1. orthorhombic ordered In₀.₇₅Ga₀.₂₅As in No. 38: DFT-PBEsol lattice constant a 4.228 Å, lattice constant b 8.467 Å, lattice constant c 11.97 Å, density 5.531 g/cm³, mean distance to the nearest neighbour 2.547 Å
2. orthorhombic Hf₈CN₃ in No. 21, at 4 GPa: DFT-PBEsol lattice constant a 6.254 Å, lattice constant b 9.267 Å, lattice constant c 6.257 Å, density 13.57 g/cm³, mean distance to the nearest neighbour 2.194 Å, mean distance from the Hf site to its 3 nearest neighbours 2.208 Å
3. rhombohedral TiSTe in No. 160, at 2 GPa: PBE+D3(BJ) lattice constant a 3.442 Å, lattice constant c 18.26 Å, density 5.516 g/cm³, mean distance to the nearest neighbour 2.520 Å, mean distance from the Ti site to its 3 nearest neighbours 2.388 Å
4. monoclinic Al₅GaPSb₄As in No. 6, (100) in-plane biaxial strain of -0.75%: DFT-PBE lattice constant a 7.410 Å, lattice constant b 4.227 Å, lattice constant c 10.34 Å, density 4.088 g/cm³, mean distance to the nearest neighbour 2.536 Å, shortest distance from Al to its first shell of neighbours 2.420 Å
5. HfZrSi2O8 in I-4m2: DFT-PBEsol lattice constant a 6.584 Å, lattice constant c 5.962 Å, density 5.832 g/cm³, mean distance to the nearest neighbour 1.709 Å, shortest distance from Hf to its first shell of neighbours 2.111 Å, longest distance from Hf to its first shell of neighbours 2.247 Å
6. monoclinic ZnSiSe₃ in No. 8: rVV10 lattice constant a 14.82 Å, lattice constant b 3.623 Å, lattice constant c 9.214 Å, density 4.454 g/cm³, mean distance to the nearest neighbour 2.399 Å, β of the conventional cell 95.40 °
7. cubic ZrO₂, at 4 GPa: DFT-PBEsol lattice constant a 5.028 Å, density 6.439 g/cm³, mean distance to the nearest neighbour 2.177 Å, shortest distance from Zr to its first shell of neighbours 2.177 Å, longest distance from Zr to its first shell of neighbours 2.177 Å, change in volume -1.506 % [observed: ZrO2 (cubic, Fm-3m) at ambient pressure: density = 5.9 g/cm³ (stabilised with CaO); ZrO2 (fluorite, Fm-3m) at ambient pressure: a = 5.08 Å]
8. Ni2GaAs in Pmn21: DFT-PBE lattice constant a 3.473 Å, lattice constant b 5.450 Å, lattice constant c 5.846 Å, density 7.864 g/cm³, mean distance to the nearest neighbour 2.368 Å, shortest distance from Ni to its first shell of neighbours 2.332 Å
9. TiWO5 in Amm2, +1.5% uniaxial strain along [001]: DFT-PBE lattice constant a 3.778 Å, lattice constant b 3.790 Å, lattice constant c 13.04 Å, density 5.546 g/cm³, mean distance to the nearest neighbour 1.888 Å, shortest distance from O to its first shell of neighbours 1.809 Å
10. rhombohedral AgNi₃Li₃O₈ in No. 166, (0001) in-plane biaxial strain of +3%: DFT-PBEsol lattice constant a 6.016 Å, lattice constant c 13.84 Å, density 4.970 g/cm³, mean distance to the nearest neighbour 1.968 Å, shortest distance from Ni to its first shell of neighbours 1.897 Å, longest distance from Ni to its first shell of neighbours 2.104 Å
11. rhombohedral ordered Sn₀.₂Si₀.₈C in No. 160, +1.6% [0001] uniaxial strain: DFT-PBE lattice constant a 3.187 Å, lattice constant c 40.07 Å, density 4.114 g/cm³, mean distance to the nearest neighbour 1.929 Å, shortest distance from Si to its first shell of neighbours 1.875 Å, longest distance from Si to its first shell of neighbours 1.947 Å
12. NiAg2Hg in C2/m, +1.6% biaxial strain in the (100) plane: DFT-PBE lattice constant a 9.780 Å, lattice constant b 3.032 Å, lattice constant c 4.817 Å, density 11.47 g/cm³, mean distance to the nearest neighbour 2.756 Å, shortest distance from Hg to its first shell of neighbours 2.846 Å
13. Ni6B2Sn5 in P-62m: DFT-PBE lattice constant a 6.455 Å, lattice constant c 5.385 Å
14. orthorhombic TiTa₂Si₆ in No. 21, -3% [010] uniaxial strain: DFT-PBEsol lattice constant a 4.751 Å, lattice constant b 7.972 Å, lattice constant c 6.580 Å, density 7.706 g/cm³, mean distance to the nearest neighbour 2.551 Å, shortest distance from Ta to its first shell of neighbours 2.594 Å
15. tetragonal NbHfCN in No. 123, (001) in-plane biaxial strain of +0.5%: DFT-PBEsol lattice constant a 3.167 Å, lattice constant c 4.502 Å, density 10.94 g/cm³, mean distance to the nearest neighbour 2.240 Å, shortest distance from N to its first shell of neighbours 2.240 Å, longest distance from N to its first shell of neighbours 2.251 Å
16. 4H-Ge, (0001) in-plane biaxial strain of +3%: DFT-PBEsol lattice constant a 4.122 Å, lattice constant c 12.99 Å, density 5.050 g/cm³, mean distance to the nearest neighbour 2.470 Å, shortest distance from Ge to its first shell of neighbours 2.456 Å, longest distance from Ge to its first shell of neighbours 2.503 Å [observed: unstrained Ge (4-layer polytype, P63/mmc): a = 3.99, c = 13.107 Å (powder X-ray diffraction refinement); unstrained Ge (cubic, Fd-3m): density = 5.323 g/cm³ (298 K)]